Calculated properties

Task: estimate the DFT (PBEsol) result for rhombohedral Mn4Ir2Co (R-3m, rhombohedral).
Answer: atomic volume 13.7 Å3/atom

Q: What does r2SCAN meta-GGA give for Zn7S3Te4 (R3m)?
A: The atomic volume is 24.6 Å3/atom.

Q: What does OFR2 give for tetragonal ordered NiGe0.25Si0.75 (P4mm, tetragonal)?
A: The atomic volume is 11.7 Å3/atom.

Q: What does PET-OMAD-S (machine-learned potential) give for tetragonal Ti3Ru2Cu (I4/mmm, tetragonal) (I4/mmm order with 56% unlike pairs)?
A: The atomic volume is 14.1 Å3/atom.

Q: What does SevenNet-0 (machine-learned potential) give for Ba6Ni5O15 (R32)?
A: The atomic volume is 14.4 Å3/atom.

Task: estimate the DFT-LDA result for cubic BaNbO3 (at 2 GPa).
Answer: atomic volume 13.0 Å3/atom
As measured, BaNbO3 (Pm-3m) at ambient pressure has a volume of 13.18 Å³/atom (diffraction).

Q: What does CHGNet 0.3.0+D3(BJ) (machine-learned potential) give for CdI2-type HfS2 (+1% uniaxial strain along [0001])?
A: The atomic volume is 21.9 Å3/atom.

Q: What does r2SCAN meta-GGA give for rhombohedral CrSbF6 (R-3, rhombohedral)?
A: The atomic volume is 14.2 Å3/atom.

Task: estimate the HSE12s+SOC result for infinite-layer SrCuO2 (P4/mmm, tetragonal).
Answer: atomic volume 13.0 Å3/atom

Q: What does MACE-MPA-0 (machine-learned potential) give for Ba3Bi2 (R-3c)?
A: The atomic volume is 56.1 Å3/atom.

Task: estimate the HSE06 hybrid DFT result for AgCu2Al5 (Cm).
Answer: atomic volume 15.1 Å3/atom

Q: What does SevenNet-0+D3(BJ) (machine-learned potential) give for monoclinic C4H12CuN2O4 (P21/c, monoclinic) (at 1 GPa)?
A: The atomic volume is 7.9 Å3/atom.
As measured, C4H12CuN2O4 (P21/c) at ambient pressure has a volume of 8.71 Å³/atom (295 K, diffraction).